lanthanum phosphate [I4<sub>1</sub>/a, No. 88] was studied in HSE06 hybrid DFT, where its computed band gap equals 6.9 eV. Experiment gives LaPO4 (P21/c) an optical gap of 8.0 eV (host exciton creation energy near 10 K).